MgCdZn$_2$Te$_3$Se (space group Cm, #8) by r²SCAN => mean high-frequency relative permittivity 6.695, directionally averaged long-wavelength refractive index 2.587
Cs$_4$RbAgO$_2$Te (space group P4/mmm, #123) by GAM => average volume per atom 41.6 Å³ per atom
ScTiNi$_4$Al$_2$ (space group P4/mmm, #123) by LDA (remark: without LO-TO splitting) => maximum zone-center phonon frequency (no LO-TO splitting) 370 cm-1
Hg$_3$Zn$_2$STe$_4$ (space group Cm, #8) by GGA-PBEsol => incompressibility 47 GPa
In$_3$BN$_2$P$_2$ (space group P$\bar{4}$m2, #115), +0.75% biaxial strain in the (001) plane by GGA-PBEsol (remark: without LO-TO splitting) => maximum zone-center phonon frequency (no LO-TO splitting) 630 cm-1
ZnCd$_4$SSe$_4$ (space group Imm2, #44), +1.5% shear strain between [100] and [010] by Stillinger-Weber (force field) => lowest q = 0 optical phonon frequency ν$_{opt}$ (minus sign if imaginary) 56.39 cm-1
ZrTiPbO$_2$ (space group Cmcm, #63) by SevenNet-l3i5 (machine-learned potential) (remark: doubtful: it relaxed to a cell whose proportions differ from the given one's by over 8%) => E$_{form}$ -1.90 eV per atom
Cu$_2$InGaSe$_2$Te$_2$ (space group C2, #5) by r2SCAN+rVV10 => average volume per atom 25.5 Å³ per atom
wurtzite cadmium sulphide (space group P6$_3$mc, #186) by LDA => average volume per atom 24.4 Å³ per atom [observed: volume 25.12 Å³/atom (diffraction)]
SrPbSe$_2$ (space group P4/mmm, #123) by GGA-PBEsol => E$_{form}$ -1.32 eV per atom
V$_2$S$_5$ (vanadium pentasulfide) (space group P2$_1$/m, #11), +0.5% biaxial strain in the (001) plane by rVV10 => strain energy 0.255 meV atom⁻¹, ⟨σ$_∥$⟩ (tension positive) 0.428 GPa
MgCd$_2$C$_3$N$_6$ (space group C2/m, #12) by HSE (remark: doubtful: it includes the strain energy of another functional's geometry) => energy of mixing ΔE$_{mix}$ (reference states: MgCN$_2$ and CdCN$_2$, both in space group R$\bar{3}$m) 4.038 meV atom⁻¹